DFT results

tetragonal Hf8Sn [I4/mmm, tetragonal], (1 0 0) face, 18.9 Å slab by vdW-DF-C09 => average DOS within approximately ±0.2 eV of the Fermi level 1.061 states/eV per atom
orthorhombic Ir5Nb3Ta [Imm2, orthorhombic] by TM => calculated energy band gap 0.00 eV
monoclinic ordered K0.5Na0.5TlO [Cm, monoclinic] by LDA => calculated lowest direct bandgap 1.559 eV
Se5Tl2, (010)-oriented slab, around 12 Å in thickness by r2SCAN => EA 4.41 eV
Mg2CuGaS4 [I-42m], Pt substituting for Cu, 1 in 5 by r2SCAN => net spin magnetic moment per cell 1 μ_B, max. atomic spin moment m_s 0.500 μ_B
tetragonal OS5W2 [I4/mmm, tetragonal] by r2SCAN (remark: doubtful: the cell and its end members may not have kept one structure) => energy of mixing ΔE_mix (reference states: WO3 and WS3, both in space group Pm-3m) 48.26 meV/atom
hexagonal AsMoNi [P-62m, hexagonal], (10-10) face, 10.3 Å slab by r2SCAN => average nearest-neighbor distance ⟨d_NN⟩ 2.348 Å, slab thickness between the outermost nuclei 9.327 Å, closest atom–atom distance 2.249 Å
triclinic Ca2InMg3Zn [P-1, triclinic] by HSE06 => ΔH_f -0.21 eV/atom
orthorhombic NbNi4 [Imma, orthorhombic], (0 0 1) face, 6.1 Å slab by HSE06 (remark: doubtful: it includes the strain energy of another functional's geometry) => γ_surf 2.34 J/m^2
Mn2CoO6 [C2/m] by rVV10 (remark: not the ground state) => average DOS within approximately ±0.2 eV of the Fermi level 0.530 states/eV per atom, spin polarisation near the Fermi level -26.59 %, max. atomic spin moment m_s 2.526 μ_B
Cu2GeS3 [Imm2], Mg substituting for Cu, 1 in 10 by vdW-DF2 (remark: doubtful: it includes the strain energy of another functional's geometry) => energy of substitution -2.28 eV
Ti4FePd3 [P4/mmm], (110) surface, 8.0 Å film by HSE06 => average DOS within approximately ±0.2 eV of the Fermi level 0.619 states/eV per atom
cubic MnRhSnTi [F-43m, cubic], Cd-for-Mn substitution, 1-in-8 replacement by r2SCAN+rVV10 (remark: doubtful: the moment doesn't fit the electron count, so bands are partly filled on this k-mesh) => net spin magnetic moment per cell 19.15 μ_B, max. atomic spin moment m_s 3.437 μ_B
CaAl2Se4 [I422] by r2SCAN => V/N 25.4 A^3/atom
rhombohedral Ga4PtRu3 [R-3m, rhombohedral], (10-10) face, 4.9 Å slab by PBEsol => average DOS within approximately ±0.2 eV of the Fermi level 1.081 states/eV per atom
hexagonal Sb3Y5 [P63/mcm, hexagonal], In-for-Sb substitution, 1-in-12 replacement by PET-OMat-S (machine-learned potential) => energy of substitution 1.17 eV
tetragonal ordered CdSn0.5Ge0.5P2 [I-4, tetragonal], (1 0 0) face, 14.5 Å slab by r2SCAN => γ_surf 0.80 J/m^2
Nb5V [C2/m], (110) surface, 6.1 Å film by HISS+SOC (remark: doubtful: it includes the strain energy of another functional's geometry) => γ_surf 2.57 J/m^2
tetragonal ordered Al0.75Ga0.25N [I-42m, tetragonal] by HSE06 => calculated energy band gap 4.63 eV [measured: Al0.75Ga0.25N (alloy, P63mc): band gap = 5.2 eV (film, doped, 295 K, photoluminescence)]
beta-Po, (10-10) face, 12.4 Å slab by r2SCAN => work function 4.37 eV
cubic InTe [Fm-3m, cubic], Lu-for-In substitution, 1-in-16 replacement by MACE-MPA-0 (machine-learned potential) => energy of substitution -2.14 eV
monoclinic Mo3S6Se2V [Cm, monoclinic], neutral vacant Se site (site 2 of 2), supercell size: 24 atoms, reference: pure elements by rVV10 => ΔE_f 2.61 eV
tetragonal CaGe2IrMn [I-4m2, tetragonal], (1 0 0) face, 8.0 Å slab by PET-OMat-S (machine-learned potential) => γ_surf 1.24 J/m^2
rhombohedral Ca2I6Mn [R-3, rhombohedral] by LDA => net magnetic moment μ 0.56 μB per atom
rhombohedral BiMg2N [R-3m, rhombohedral], neutral antisite Mg on the Bi sublattice, 28-atom host supercell by r2SCAN => average DOS within approximately ±0.4 eV of the Fermi level 0.151 states/eV per atom
Sc3Cu2Ga9 [C2/m] by vdW-DF2 => average DOS within approximately ±0.4 eV of the Fermi level 0.371 states/eV per atom
tetragonal FeNi6 [I4/mmm, tetragonal] by PBEsol => average DOS within approximately ±0.2 eV of the Fermi level 1.328 states/eV per atom, spin polarisation near the Fermi level -72.49 %, G_Hill 106.5 GPa, Young's modulus E in the Hill approximation 275.5 GPa, C11 396.3 GPa, C12 85.40 GPa
Ta4GeSi [P4/mcc], (101) surface, 7.9 Å film by BEEF-vdW => average DOS within approximately ±0.2 eV of the Fermi level 0.818 states/eV per atom
orthorhombic CsCuNpS3 [Cmcm, orthorhombic], Ni-for-Cu substitution, 1-in-6 replacement by r2SCAN (remark: doubtful: it includes the strain energy of another functional's geometry) => energy of substitution 0.45 eV
rhombohedral Sb4Te3 [R-3m, rhombohedral], Ir-for-Sb substitution (3-fold site), 1-in-16 replacement by PBE0 => calculated widest DOS gap near the Fermi level E_F 0.529 eV, calculated energy separation between the highest filled and lowest empty states 0.529 eV
RhAl8 [I4/mmm], (100) surface, 16.8 Å film by HSE06 => work function 3.95 eV
MgLaAu2Zn2 [P-3m1], (10-10) surface, 3.9 Å film by r2SCAN => work function 4.11 eV